Calculated properties

the study of doping limits (r2SCAN, against HSE06's band edges) gives CdGa$_{2}$SiAs$_{4}$ in No. 121 an n-type doping limit (E$_{CBM}$ − E$_{F}$) of 0.20 eV and a p-type Fermi level limit above E$_{v}$ of 0.22 eV.

HSE06 gives MgCdO2 in R-3m an n-type Fermi surface complexity factor N$_{v}$*K* from HSE06 of 1, an effective mass m* of electrons along the axis of smallest mass from the HSE06 hybrid functional of 0.25 mₑ, an effective mass m* of electrons along the axis of largest mass from the HSE06 hybrid functional of 0.28 mₑ, an assured HSE06 conduction-band complexity factor of 1, an assured electron DOS mass m$_{de}$ calculated with the HSE06 hybrid functional of 0.26 mₑ and a HSE06 minimum same-k energy spacing from the lowest conduction band to the next near the conduction band minimum (up to 5 eV) of 4.64 eV.

r2SCAN gives the (010) barium monosilicide surface in No. 63 a molecular N$_{2}$ adsorption energy (DFT, r2SCAN) of -0.37 eV.

r2SCAN gives the (11$\bar{2}$) Co$_{13}$Ir$_{2}$ surface in No. 2 a surface energy of 2.28 J/m².

r2SCAN predicts that the (10-11) surface of Gd2Zn17 in R-3m has a surface energy of 1.27 J/m².

Measurements on CdSiAs2 (I-42d) find a band gap of 1.6 eV. HSE06 gives chalcopyrite CdSiAs2 in I-42d a calculated energy band gap of 1.43 eV.

HSE06 gives Sr$_{3}$Sb$_{2}$Te$_{2}$S$_{4}$ in No. 166 a calculated smallest direct gap of 1.27 eV.

r2SCAN predicts that YTaN$_{2}$ in No. 62 has a ΔH$_{f}$ of -1.63 eV/atom.

HSE06 predicts that Pb$_{2}$CdI$_{6}$ in No. 162 has a calculated smallest direct gap of 3.30 eV.

Experiment gives CrVO4 (Cmcm) an ordered moment of 2.1 μB (CrVO4 type, for Cr, neutron diffraction). r2SCAN predicts that orthorhombic chromium vanadate in No. 63 has a highest magnetic moment on any atom of 2.34 μB, a magnetization of 0.00 T and a min(E$_{non}$-FM) − E$_{FM}$ of -16 meV per magnetic atom.

PBE0 gives Mg2CdSe3 in Cc a cell volume per atom of 27.1 Å^3/atom.

r2SCAN predicts that Mn$_{6}$GeSi in No. 12 has a cell volume per atom of 13.2 Å^3/atom.

r2SCAN0 gives Y$_{8}$Sc$_{7}$MoO$_{24}$ in No. 2 a ΔH$_{f}$ of -3.80 eV/atom.

r2SCAN gives the (001) InSe$_{2}$ surface in No. 12 (remark: on (001), C next to In, H to In and Se) a r2SCAN CH$_{4}$(g) dissociative chemisorption barrier of 2.631 eV and a transition-state energy E$_{TS}$ for dissociative adsorption of CH$_{4}$ (r²SCAN) of 2.63 eV.

r2SCAN predicts that SrW$_{31}$ in No. 225 has a calculated density of 18.56 g/cc, a signed distance to the hull of all other phases (positive above) of 192 meV per atom, a crystal binding energy relative to isolated atoms of 7.58 eV/atom and a DOS at E$_{F}$ of 0.46 per eV per atom.

r2SCAN gives Li4Sn3Se8 in R-3m a calculated density of 4.77 g/cc, a signed distance to the hull of all other phases (positive above) of 36 meV per atom and a crystal binding energy relative to isolated atoms of 3.24 eV/atom.

r2SCAN predicts that Ti$_{2}$Si$_{3}$ in No. 71 has a net spin moment of 0.00 μ_B/atom.

DD-RSH-CAM with spin-orbit coupling predicts that SbAsS$_{3}$ in No. 62 has a calculated bandgap difference (lowest direct − fundamental, DD-RSH-CAM) of 0.10 eV.

PBEsol predicts that ScNbGe in No. 129 has a cell volume per atom of 18.5 Å^3/atom.

r2SCAN+rVV10 predicts that Zn2GeTe4 in I-4 has an average surface energy γ$_{avg}$ of the Wulff particle of 0.51 J/m², a relative area of the most exposed facet family in the Wulff construction of 34 %, a flatness of the equilibrium crystal shape of 1, an elongation of the equilibrium morphology of 1.03, a sphericity of the equilibrium crystal shape of 0.95 and a formation energy of a 5 nm nanoparticle of -0.190 eV/atom.

r2SCAN gives AgZnGaSe$_{3}$ in No. 20 a modulus of rigidity of 22 GPa and a tensile modulus of 59 GPa.

r2SCAN gives NbCoRu in No. 74 a ΔH$_{f}$ of -0.09 eV/atom.

r2SCAN predicts that La$_{2}$Y$_{3}$Ru$_{2}$ in No. 15 (elements: metals) has a ΔE for the lowest-energy site swap of two unlike atoms of 0.20 eV.

r2SCAN gives the (041) CrB-type ZrAl surface in No. 63 a work function of 4.25 eV.